r²SCAN run on LaFe (Cmcm, #63) finished: electronic density of states near the Fermi level (within about 0.2 eV) = 0.963 states/eV per atom, average Fermi velocity = 3.387 10⁵ m/s, spin polarization around the Fermi energy = -24.71 %, maximum local spin moment = 2.553 μB
GGA-PBEsol run on Zr12ScAl5N6 (P-62m) finished: formation energy per atom = -1.2 eV atom⁻¹
WC run on LaFe₂Ga (P6₃/mmc, #194), using the LaFe₂Si cell parameters finished: calculated bandgap energy = 0.0 eV
GFN1-xTB (tight binding) run on Ga₂AlAs₃ (Cmc2₁, #36), -1.5% strain applied along the [100] axis finished: E_strain = 1.388 meV atom⁻¹, σ (uniaxial, tension positive) = -1.300 GPa
GGA-PBEsol run on Na₂WF₆ (Immm, #71) finished: bulk modulus B = 61 GPa
HSE06 run on Li₂CuSbS₄ (Pc, #7), biaxially strained by -2% in the (001) plane finished: calculated bandgap energy = 2.2 eV
RS-DDH run on Cd₂Zn₃Se₅ (I4̄m2, #119), biaxially strained by +3.6% in the (001) plane finished: calculated lowest direct bandgap = 1.711 eV
BEEF-vdW run on Ti3NiS6 (R-3), +1.6% biaxial strain in the (0001) plane finished: volume per atom = 18 Å3/atom; vs measured: unstrained Ti3NiS6 (R-3): volume = 16.95 Å³/atom (diffraction)
r²SCAN run on Fe₂Co₉Pd (P3m1, #156), +2% strain applied along the [0001] axis finished: net spin moment = 1.8 μ_B/atom
r²SCAN+SOC run on Hf₄ZrN₄ (I4/m, #87), biaxially strained by -0.5% in the (001) plane (remark: doubtful: the average over energy may be far from the value at the Fermi level itself, and can even change the other way) finished: electronic density of states near the Fermi level (within about 0.2 eV) = 0.423 states/eV per atom
rSCAN run on PdNi₇Si₈ (Cm, #8) finished: electronic density of states near the Fermi level (within about 0.4 eV) = 0.274 states/eV per atom
TASK run on Cu₂In₂S₃Te (C2, #5) finished: calculated lowest direct bandgap = 0.874 eV
HSE06 run on CaLaGaGe (Amm2, #38) finished: electronic density of states near the Fermi level (within about 0.2 eV) = 0.329 states/eV per atom, average Fermi velocity = 4.184 10⁵ m/s, modulus of rigidity (Hill average) = 37.48 GPa, Hill Young's modulus EH = 91.45 GPa, Poisson's ratio from the Hill-averaged bulk and shear moduli = 0.220, longitudinal sound speed in the polycrystalline material = 4.567 km s⁻¹
GGA-PBEsol run on TlAsH₄ (C2, #5) finished: conduction-band effective mass = 0.54 m_0
B1WC run on Ca₂NbN₃ (C2/c, #15), biaxially strained by -2% in the (010) plane finished: calculated lowest direct bandgap = 3.476 eV
LDA run on Ti5Al2C2N (R-3m) (remark: doubtful: it includes the strain energy of another functional's geometry) finished: formation energy per atom = -1.1 eV atom⁻¹
HSE06 run on Zr2PdAu3Al2 (P3m1) finished: volume per atom = 18 Å3/atom
MACE-MPA-0 (machine-learned potential) run on W₂CoPt (Pmmm, #47) finished: bulk modulus B = 302 GPa
rMGGAC run on InGa3PAs3 (P3m1) finished: calculated bandgap energy = 1.4 eV
PET-MAD-S 1.6 (machine-learned potential) run on hafnium silicon selenide (HfSiSe) (P4/nmm, #129) finished: volume per atom = 18 Å3/atom; vs measured: volume = 18.27 Å³/atom (diffraction)
HSE06 run on Ca2PdCuP2 (P-6m2), +2% biaxial strain in the (0001) plane, other dimensions held finished: calculated bandgap energy = 0.0 eV
r²SCAN+rVV10 run on PbCo₂F₆ (P3̄1m, #162) finished: maximum local spin moment = 2.758 μB
PET-OMat-S (machine-learned potential) run on Nb4W2Mo3 (P-3m1) finished: second-order elastic constant C44 = 86.53 GPa, Poisson's ratio from the Hill-averaged bulk and shear moduli = 0.355, longitudinal sound speed in the polycrystalline material = 5.341 km s⁻¹, isotropic aggregate VS = 2.532 km s⁻¹, ΘD (elastic) = 330.5 K
HSE06@PBE run on InGa₇Se₇S (P3m1, #156), biaxially strained by +2% in the (0001) plane finished: calculated bandgap energy = 1.1 eV
HSE06 run on CeNI, sheet finished: ionisation energy = 6.6 eV
r²SCAN run on W₄Ta₃ReSn₄ (Amm2, #38) finished: electronic density of states near the Fermi level (within about 0.4 eV) = 0.499 states/eV per atom
r²SCAN run on Ga4NAs2P (R3m), at 2.5 GPa finished: unit-cell edge length a = 3.751 Å, c-axis length = 36.83 Å, density ρ = 5.258 g/cm3, mean nearest-neighbor separation = 2.227 Å, min. As–1NN distance = 2.353 Å, maximum first-shell bond length around arsenic = 2.421 Å
r²SCAN run on InGaAl₃Sb₅ (Cm, #8), biaxially strained by +0.8% in the (001) plane (remark: doubtful) finished: conduction-band effective mass = 0.07 m_0
PET-OMat-S (machine-learned potential) run on Ba₃CaS₄ (P4/mmm, #123) finished: formation energy per atom = -2.0 eV atom⁻¹
GGA-PBEsol run on Al7As4Sb3 (R3), +2.4% uniaxial strain along [0001], other dimensions held finished: orientationally averaged effective hole mass (harmonic average) = 0.198 m_0, E_strain = 5.359 meV atom⁻¹, σ (uniaxial, tension positive) = 2.821 GPa
HSE06 run on Mg₂Hg₃Te₅ (I4̄m2, #119) finished: volume per atom = 35 Å3/atom
CHGNet 0.3.0 (machine-learned potential) run on Ta₆CrMo₅ (Immm, #71), biaxially strained by -1.5% in the (010) plane finished: E_strain = 4.064 meV atom⁻¹, average in-plane stress (tensile positive) = -2.446 GPa